Calculated properties

Compound	Space group	System	Theory	Remark	Result	observed
MnHgTeO6	P-31c	-	DFT-r2SCAN	-	density 7.19 g/cm³; energy above competing phases -37 meV/atom; cohesive energy 3.81 eV/atom	-
Zr6ULi14N14	P-3	-	DFT-r2SCAN	-	density 4.96 g/cm³; energy above competing phases 10 meV/atom; cohesive energy 4.96 eV/atom	-
TaZrSi2PS	P2_1/m	-	DFT-r2SCAN	-	shear modulus 88 GPa; Young's modulus 218 GPa	-
In3Mg20Ca6	R-3m	-	DFT-r2SCAN	-	formation energy -0.16 eV per atom	-
(CH4)(S8)2	P-4	-	DFT-HSE06	-	calculated band gap 3.34 eV	-
MgRb2O2	Ibam	-	DFT-HSE06	-	calculated band gap 3.91 eV	-
InCo2Th2	Cmmm	(010) surface plane	RPBE	on the Th side of (010), next to Co and Th, at a higher saddle than the lowest, with the bond at 1.20 Å	transition-state energy for splitting N2 in RPBE 0.25 eV	-
Ti6N7	P-3m1	(0001) surface plane	RPBE	on (0001), O next to Ti, H to N	energy of H2O's fragments side by side in RPBE -0.83 eV	-
VNiCaO5	C2/c	-	r2SCAN+U	-	volume 11.8 Å³ per atom	-
ZnPdB2O6	R-3	-	r2SCAN+rVV10	-	formation energy -1.81 eV per atom	-
Ag2Ta4O11	R-3c	(11-20) surface	DFT-r2SCAN	-	ionization energy 6.34 eV	-
ZrCuSiAs-type ZnLaAsO	-	(102) surface plane	DFT-r2SCAN	on (102), nearest to La and O	energy of CH4's fragments side by side in r2SCAN 1.05 eV	-
tetragonal garnet CaGeO3	-	-	DFT-HSE06	-	calculated least direct gap 4.65 eV	-
24R-SiC	R3m	-	DFT-r2SCAN	-	volume 10.3 Å³ per atom	volume 10.37 Å³/atom (24-layer polytype, diffraction)
D022 Al3V	I4/mmm	-	r2SCAN+rVV10	-	shear modulus 112 GPa; Young's modulus 263 GPa	-
VWTe4	Pmn21	-	r2SCAN+rVV10	-	magnetic moment 0.00 μB per atom	-